Computed values

ScSbO3 (R-3) / DFT-HSE06 / calculated lowest direct bandgap 5.20 eV / theoretical density 3.77 g/cm^3 / energy relative to the most stable decomposition products 22 meV atom⁻¹
2H-MoSe2 / r2SCAN+rVV10 / rigidity modulus 35 GPa / tensile modulus 85 GPa
Al2W3(PO4)2S6 (P321) / r2SCAN+rVV10 / calculated band gap 2.16 eV
Y3N2 (R-3m) / r2SCAN+D4 / maximum magnetic moment on an individual atom 0.08 μ_B / saturation magnetization 0.00 T / Fermi-level spin polarization magnitude 0.00 %
9R-BaMnO3 / r2SCAN+U / cell volume per atom 13.0 A^3/atom [measured: volume 12.93 Å³/atom (diffraction)]
K2Pt2Ge (C2221) / DFT-r2SCAN / intraband plasma energy at the r2SCAN level 3.46 eV / r2SCAN resistivity of a square wire of width 8 nm at 300 K 48.2 micro-ohm cm / r2SCAN electron-phonon resistivity at 77 K in the Ziman approximation 8.85 micro-ohm cm / r2SCAN Drude scattering time τ at 300 K 9.4 fs / temperature coefficient of resistivity (TCR) due to electron-phonon scattering at 300 K, calculated with r2SCAN 0.347 % per K / resistivity anisotropy ρ_max/ρ_min 16.74
half-Heusler ScPtSb (F-43m) / DFT-HSE06 / cell volume per atom 21.2 A^3/atom
strontium lanthanum niobium oxide (Sr2La3Nb3O14) (C2) / DFT-HSE06 / cell volume per atom 14.5 A^3/atom
Al2TeSe (R3m), carriers: holes, per-atom: 0.1 / DFT-r2SCAN / superconducting Tc at 0.1 holes/atom (r2SCAN) 1.7 K / superconducting Tc from an anisotropic r2SCAN calculation at a hole concentration of 0.1 per atom 2.2 K / r2SCAN electron-phonon coupling constant λ at a doping of 0.1 holes per atom 0.59 / logarithmic average phonon frequency ω_log at 0.1 holes per atom in r2SCAN 8.8 meV
CaPt2SnO6 (P2/m) / DFT-HSE06 / formation energy per atom -1.42 eV atom⁻¹
orthorhombic InS / QSGW with the vertex / fundamental gap from vertex-corrected quasiparticle self-consistent GW 2.02 eV / minimum direct band gap from QSGW with vertex corrections 2.61 eV [measured: band gap 2.07 eV (β, orthorhombic, indirect), smallest direct gap 2.58 eV (orthorhombic, single crystal, 10 K, optical absorption)]
YAlF6 (R-3) / DFT-r2SCAN / calculated band gap 8.46 eV
lithium copper germanide (LiCu2Ge) (Fm-3m) / isotropic Eliashberg theory in r2SCAN / superconducting Tc within the isotropic approximation to Eliashberg theory 0.1 K
(010)-oriented NF3 surface (P-1) / r2SCAN+rVV10 / ionization energy 8.81 eV
tungsten nitride (W3N) (R-3c) / DFT-r2SCAN / calculated band gap 0.00 eV
Ta3C2N (P6_3/mmc) / DFT-r2SCAN / formation energy per atom -0.81 eV atom⁻¹
Lu2O2(O2) (P-3m1) / DFT-r2SCAN / net magnetization 0.00 μB per atom
copper scandium oxide (CuScO3) (Pnma) / r2SCAN+U+rVV10 / calculated absorption onset relative to the band gap 0.04 eV
thorium manganese nickel phosphide (ThMn3NiP12) (R-3) / DFT-r2SCAN / B0 154 GPa
intermetallic ScZrNb4Cu3 (Fmmm) / DFT-r2SCAN / cell volume per atom 17.0 A^3/atom
aluminum antimonide (AlSb) (P6_3mc), temperature: 300 / Boltzmann equation in r2SCAN+rVV10 / direction-averaged lattice thermal conductivity κL at 300 K from dispersion-corrected r2SCAN 42.0 W/(m K) / r2SCAN BTE phonon thermal conductivity κph in the direction of poorest heat conduction at 300 K 33.40 W/(m K) / κL anisotropy (max/min) at 300 K from the r²SCAN phonon BTE 1.39 / average relative linewidth ⟨Γ/ω⟩ at 300 K from the r2SCAN phonon Boltzmann equation 0.19 % / off-diagonal fraction κOD/κL at 300 K (BTE, r2SCAN) 0.29 % [measured: AlSb (F-43m): thermal conductivity 0.6 W/(cm K), or 60 W/(m K) (298 K, lattice part)]
rubidium thallium cadmium selenide (RbTlCdSe3) (Cc) / r2SCAN+rVV10 / cell volume per atom 32.0 A^3/atom
Rb3SbF6 (P2_1/c) / r2SCAN+rVV10 / cell volume per atom 20.7 A^3/atom
vanadium iron antimonide (V7Fe9Sb8) (F-43m) / DFT-r2SCAN / formation energy per atom -0.07 eV atom⁻¹
ThAsH (P-6m2) / DFT-HSE06 / calculated band gap 0.85 eV
zinc antimonide (ZnSb2) (P4_12_12), temperature: 600, carriers: electrons, doping: 19 / r2SCAN's bands with HSE06's correction to the gap (without spin-orbit coupling) / calculated band gap of the band structure used 1.35 eV
Cu3HgZn2GaSiTe8 (P-4), temperature: 600, bands: hse06, doping: 19 / Boltzmann transport at a constant relaxation time (r2SCAN's bands fitted to HSE06's, with spin-orbit coupling) / thermopower at 600 K for 10¹⁹ cm⁻³ hole doping within the constant scattering time approximation 347 uV/K / hole conductivity effective mass at 600 K and a carrier concentration of 10¹⁹ cm⁻³ 0.51 m_e / Nv*K* (p-type, 10¹⁹ cm⁻³, 600 K) 1.8 / power factor S²σ at optimal hole doping at 600 K for a relaxation time of 10 fs 14.8 μW/(cm K²) / maximum p-type power factor along the best axis at 600 K (τ = 10 fs) 15.4 μW/(cm K²) / ratio of the maximum p-type power factor along the best axis to the worst-axis power factor at the same carrier concentration and 600 K 1.2
Zr2O (Imma) / DFT-r2SCAN / theoretical density 6.84 g/cm^3 / cohesive energy 6.64 eV atom⁻¹ / density of states at the Fermi level 0.252 per eV per atom
AgVP2Se6 (P1) / Meep, on r2SCAN with the gap of HSE06 / WGP extinction ratio at 365 nm 14.0 dB / wire-grid transmittance T at λ = 365 nm 76 %
calcium aluminum titanium nitride (CaAl2TiN4) (R-3m), (01-12)-oriented surface / DFT-r2SCAN / ionization energy 3.81 eV
gamma-InSe (R3m) / r2SCAN+rVV10 / theoretical density 5.47 g/cm^3 / energy relative to the most stable decomposition products -42 meV atom⁻¹ / cohesive energy 3.33 eV atom⁻¹ [measured: density 5.59 g/cm³ (rhombohedral)]
KAl3SnP4 (R3m), temperature: 300 / Boltzmann equation in r2SCAN+rVV10 / average κL at 300 K (BTE, r2SCAN) 11.86 W/(m K) / κ_lat along the lowest-conductivity axis (T = 300 K, r2SCAN+rVV10) 2.10 W/(m K) / maximum-to-minimum directional phonon thermal conductivity ratio at 300 K from vdW-corrected r²SCAN 8 / mean relative phonon linewidth at 300 K (dispersion-corrected r2SCAN) 0.5 % / off-diagonal fraction κOD/κL at 300 K (BTE, r2SCAN) 0.62 %